DFT results

Calculations on α-lithium nitride (structure from r2SCAN relaxation) with PBE0 yield a calculated E<sub>g</sub> of 2.67 eV. In the lab, it shows a band gap of 2.18 eV (hexagonal alpha-Li3N, single crystal, optical measurement).
With AM05, we obtain for Mn3Si [Fm-3m] a volume of 10.6 Å3/atom. When it is measured, the volume is 11.67 Å³/atom (diffraction).
Calculations on ordered Ba<sub>0.5</sub>Sr<sub>0.5</sub>TiO<sub>3</sub> [Fm-3m, #225] with revPBE yield a length of lattice vector a of 8.011 Å.
With HSE06 hybrid DFT, we obtain for monteponite (cadmium(II) oxide) a ΔE<sub>f</sub> of -1.03 eV/atom. Experiment gives it a formation enthalpy of -258.2 kJ/mol (fcc, 298 K).
Calculations on m-zirconium dioxide with vdW-DF-cx yield a ΔE<sub>f</sub> of -3.58 eV/atom. When it is measured, the formation enthalpy is -263.1 kcal/mol (monoclinic, 298 K).
With BEEF-vdW, with its ensemble's spread, we obtain for ferberite (FeWO4) [P2/c] a ΔE<sub>f</sub> of -1.80 eV/atom. When it is measured, the formation enthalpy is -1155 kJ/mol (298 K).
With rev-vdW-DF2, we obtain for CdTm<sub>2</sub>S<sub>4</sub> thiospinel (remark: 4f levels left out) a calculated E<sub>g</sub> of 1.09 eV. Experimentally, it has an optical gap of 2.4 eV (spinel, approximate, optical absorption).
With PBE0, we obtain for CoZr<sub>2</sub> [I4/mcm, #140] a local spin moment on Zr of 0.11 Bohr magnetons and a local spin moment on Co of 1.67 Bohr magnetons.
With BLYP, we obtain for ZnEu<sub>2</sub>BaO<sub>5</sub> [Pnma, #62] a ΔE<sub>f</sub> of -2.57 eV/atom.
With r2SCAN0, we obtain for Ni2TaAl [Fm-3m] a length of lattice vector a of 5.903 Å. Experimentally, it has a = 5.96 Å.
With DFT (PBEsol), we obtain for CsCl-type CoTi a net magnetic moment μ of 0.36 μB/atom.
With r2SCANh, we obtain for ferrous bromide [P-3m1, #164] (remark: in its own antiferromagnetic order) a net magnetic moment μ of 0.00 μB/atom. Measurements on it find a saturation moment per atom of 1.416 μB (in a saturating field, 4.2 K, magnetization above the metamagnetic transition at 3.15 T).